Computed values

LDA run on rutile TiO₂ finished: V/N = 10.1 A^3/atom [measured: volume 10.39 Å³/atom (diffraction)]
rVV10 run on cubic TlI finished: V/N = 38.1 A^3/atom [measured: volume 36.99 Å³/atom (diffraction)]
revPBE+D3 run on InI (space group No. 63) finished: V/N = 35.5 A^3/atom [measured: volume 37.35 Å³/atom (diffraction)]
MS2 run on RhSb₃ (space group No. 204) finished: V/N = 24.9 A^3/atom [measured: volume 24.59 Å³/atom (diffraction)]
r²SCAN+D3 run on La₅Si₃ (space group No. 140) finished: V/N = 27.7 A^3/atom [measured: volume 28.05 Å³/atom (diffraction)]
revPBE+D3 run on Eu (space group Im-3m) finished: V/N = 39.3 A^3/atom
vdW-DF3-opt2 run on kagome Fe3Sn2 (space group R-3m) finished: V/N = 15.8 A^3/atom
vdW-DF3-opt2 run on Heusler Pd₂LiGe (space group No. 225) finished: V/N = 13.7 A^3/atom